Within HISS, La2TeSeH2 (P-6m2, No. 187) is found to have a theoretical band gap of 2.75 eV.
SrLaPTe (R3m, No. 160) was studied in HSE06, where its theoretical band gap equals 1.44 eV.
Al4TeSeS2 (R3m) was studied in HSE06+D3(BJ), where its theoretical band gap equals 1.00 eV.
Ca2Pt3Zn (R-3m, No. 166) was studied in AM05, where its theoretical band gap equals 0.00 eV.
Within r2SCAN50, CaIrO3-type MgGeO3 (+2.25% [010] uniaxial strain) is found to have a theoretical band gap of 8.20 eV. Measurements on unstrained MgGeO3 (Pbca) find an optical gap of 5.68 eV (polycrystal, 295 K, diffuse reflectance).
Cu5InTe (P4/mmm, No. 123) (at the lattice parameters of Ni5InTe) was studied in optB86b-vdW, where its theoretical band gap equals 0.00 eV.
LiNbO3-type MgTiO3 (R3c, No. 161) was studied in HLE17, where its theoretical band gap equals 3.35 eV. Measurements on MgTiO3 (R-3) find a band gap of 3.7 eV (298 K).
Within DD-r2SCANH, AlB3N4 (P-4m2) is found to have a theoretical band gap of 5.51 eV.